## CdZn3S2Se2 in Cmm2, No. 35, +0.8% biaxial strain in the (100) plane
SevenNet-0+D3(BJ) (machine-learned potential) results
strain energy: 0.931 meV per atom
mean in-plane stress σ∥ (positive = tensile): 0.830 GPa

## GaScO3 in P3m1, No. 156, on the lattice of AlScO3
HSE06 results
calculated energy gap: 3.7 eV

## double perovskite Ba2CoWO6
PET-OMat-S (machine-learned potential) results
mean atomic volume: 14 Å^3/atom
measured: volume = 13.33 Å³/atom (diffraction)

## Pb2HfNbO6 in P4/mmm, No. 123
SCAN results
N(E) within ~0.2 eV of EF: 0.378 states/eV per atom

## Pb2SbCl in P4/mmm
LAK results
remark: doubtful
⟨vF⟩: 6.142 10⁵ m/s

## HfZr3O8 in I-42m, No. 121
MACE-MPA-0 (machine-learned potential) results
heat of formation: -3.5 eV/atom

## MnHfO2Br2 in Pmm2, No. 25, +1.2% uniaxial strain along [010]
rev-vdW-DF2 results
remark: doubtful
average electron effective mass: 3.71 mₑ

## Fe7Co5Ni2 in P2/m, No. 10, -2% uniaxial strain along [001]
MACE-MPA-0 (machine-learned potential) results
mean atomic volume: 12 Å^3/atom

## BiInBr6, sheet, +2.4% biaxial strain in its plane
GLLB-SC results
calculated energy gap: 4.8 eV

## CoCu in P3m1, +1% biaxial strain in the (0001) plane
PET-OMat-S (machine-learned potential) results
strain energy: 2.406 meV per atom
mean in-plane stress σ∥ (positive = tensile): 3.304 GPa

## NbCd in Pmma, No. 51
SevenNet-l3i5 (machine-learned potential) results
softest optical mode frequency at q = 0 (negative if unstable): -43.92 1/cm

## FeAsI in Pmn21, No. 31
r2SCAN results
mean atomic volume: 20 Å^3/atom